DFT results

- LaYAl2S6 (R32), +1.2% equibiaxial strain in (0001): GGA-PBEsol mean atomic volume 20 Å³/atom
- CoCrO4 (Cmcm): PET-OMat-S (machine-learned potential) mean atomic volume 12 Å³/atom; vs expt.: volume = 11.92 Å³/atom (diffraction)
- NbWSe4 (P-6m2): rVV10 mean atomic volume 22 Å³/atom
- Pb2ZrHfO6 (Pmm2), +1% equibiaxial strain in (001): GGA-PBEsol mean atomic volume 14 Å³/atom